{"formula": "As₂ClMn₂Rb₃", "sg": "Cmcm, no. 63", "xc": "r2SCAN+rVV10", "volume [Å³/atom]": 29.8}
{"formula": "AuNiSn₂", "sg": "P3̄m1, no. 164", "xc": "r2SCAN", "density [g/cm³]": 10.48, "energy above competing phases [meV/atom]": -27, "cohesive energy [eV/atom]": 3.85, "states at Fermi level [per eV per atom]": 0.47}
{"formula": "Ga2B3P5O20", "sg": "C2", "case": "gap: HSE06, wavelength: 589, thickness: 500", "xc": "an independent-particle absorption spectrum (r2SCAN, shifted to HSE06's gap)", "theoretical height of the onset of absorption above the band gap [eV]": 0.40, "refractive index at 589 nm": 1.57, "birefringence at 589 nm": 0.011}
{"formula": "K₃O₄Sb", "sg": "P2/c, no. 13", "xc": "HSE06", "net moment [μB/atom]": 0.00}
{"formula": "LaZn₇Zr", "sg": "R3̄m, no. 166", "xc": "r2SCAN", "largest atomic moment [μB]": 0.62, "magnetisation [T]": 0.00, "size of the spin polarisation at Fermi level [%]": 0.0, "lead of parallel spins over the best other order [meV per magnetic atom]": -3}
{"formula": "Bi₄CaTi₃", "sg": "Fmmm, no. 69", "xc": "r2SCAN", "density [g/cm³]": 8.68, "energy above competing phases [meV/atom]": -52, "cohesive energy [eV/atom]": 3.62, "states at Fermi level [per eV per atom]": 0.34}
{"formula": "MnO₃V", "sg": "P1̄, no. 2", "xc": "r2SCAN+U+rVV10", "largest atomic moment [μB]": 4.06, "magnetisation [T]": 0.00, "lead of parallel spins over the best other order [meV per magnetic atom]": -6}
{"formula": "CaMgN2", "sg": "P63/mmc", "xc": "r2SCAN", "volume [Å³/atom]": 12.2}
{"formula": "NaPd₃", "sg": "Pm3̄m, no. 221", "xc": "PBE", "density [g/cm³]": 8.78, "energy above competing phases [meV/atom]": 126, "cohesive energy [eV/atom]": 3.06, "states at Fermi level [per eV per atom]": 1.25}
{"formula": "As₂CaPt₃", "sg": "Imma, no. 74", "xc": "r2SCAN", "net moment [μB/atom]": 0.00}
{"formula": "Pd6Al2B", "sg": "P-62m", "xc": "r2SCAN", "shear modulus [GPa]": 56.6, "Young's modulus [GPa]": 154}
{"formula": "Br₆MnMoRb₂", "sg": "P2/c, no. 13", "xc": "r2SCAN+U+rVV10", "density [g/cm³]": 4.19, "energy above competing phases [meV/atom]": 61}
{"formula": "CsLiS₂Zn", "sg": "P222, no. 16", "case": "start: r²SCAN", "xc": "GW (G0W0@r2SCAN)", "theoretical band gap [eV]": 4.65}
{"formula": "Ca₂P₂Se₆", "sg": "R3̄, no. 148", "measured": "Ca2P2Se6 (P21/c): volume 24.90 Å³/atom (diffraction)", "xc": "r2SCAN+rVV10", "volume [Å³/atom]": 26.8}
{"formula": "Li7NdC2", "sg": "P4/mmm", "xc": "r2SCAN+rVV10", "energy of formation [eV/atom]": 0.04}
{"formula": "LiThRhSn", "sg": "F-43m", "xc": "HSE06", "theoretical band gap [eV]": 1.10}